V3TiS4Se4 (P-6m2); r2SCAN+rVV10; calculated band gap: 0.0 eV
SnSi4Ge5 (I-4), -0.5% uniaxial strain along [001]; GLLB-SC; calculated smallest direct gap: 1.653 eV
Mg2TiGeO6 (R3), [0001] axis strained uniaxially by -1%; rigid-ion Morse (force field); volume: 10 Å³/atom
Li2SnF6 (lithium tin fluoride) (P-31m), [11-20] axis strained uniaxially by +1%; r2SCAN; mean electron mass: 0.79 m_e
h-WO3 (P6/mmm), under 20 GPa pressure; PBEsol; calculated band gap: 0.6 eV; vs experiment: WO3 (hexagonal, P6/mmm): band gap 2.74 eV (nanostructure, UV-vis diffuse reflectance)
Zn7S4Se3 (R3m), +2.4% isotropic strain within the (0001) plane; PBEsol; energy relative to the unstrained cell: 9.895 meV/atom; mean in-plane stress, positive in tension: 3.253 GPa
HfZrO4 (hafnium zirconium oxide) (P-4m2), +1.5% biaxial strain parallel to (001), zero out-of-plane strain; LDA; lowest optical phonon at the zone centre (negative if imaginary): 80.07 cm⁻¹
Sn2SSe3 (C2); PBEsol; calculated smallest direct gap: 1.152 eV
W2TeO9 (Cmmm); PBE; density: 5.845 g/cm³; mean distance to the nearest neighbour: 1.913 Å; lattice constant a: 7.433 Å; lattice constant b: 12.77 Å; lattice constant c: 3.826 Å; mean distance from the Te site to its 6 nearest neighbours: 1.925 Å
Ga4P2AsSb (Cm); LDA; volume: 22 Å³/atom
LaGdV2O6 (lanthanum gadolinium vanadium oxide) (P4/mmm), under 4 GPa pressure; r2SCAN (remark: not the ground state; doubtful); net moment: 1.1 μB/atom
hcp Sc (P63/mmc); PBEsol; lattice constant a: 3.277 Å; lattice constant c: 5.082 Å; density: 3.158 g/cm³; mean distance to the nearest neighbour: 3.168 Å; shortest distance from Sc to its first shell of neighbours: 3.168 Å; longest distance from Sc to its first shell of neighbours: 3.277 Å; vs experiment: a = 3.313, c = 5.276 Å (298 K), density 2.99 g/cm³ (α, 293 K)
KScHf2O6 (potassium scandium hafnium oxide) (Amm2); SevenNet-0+D3(BJ) (machine-learned potential); energy of formation: -3.2 eV/atom
Sr2CuWO6 (Fm-3m); SCAN; calculated band gap: 0.0 eV
BaPtGe (barium platinum germanide) (P-6m2), using the BaPtSb cell parameters; PBEsol; density of states within about 0.2 eV of the Fermi level: 0.908 states/eV per atom; Drude plasma energy (mean over directions): 3.968 eV; Drude plasma energy (in the basal plane): 4.522 eV; Drude plasma energy (along c): 2.516 eV; resistivity times mean free path, ρλ (mean over directions): 15.90 10⁻¹⁶ Ω m²; resistivity times mean free path, ρλ (in the basal plane): 14.56 10⁻¹⁶ Ω m²
Mg2STe (P3m1); PBEsol; calculated band gap: 1.4 eV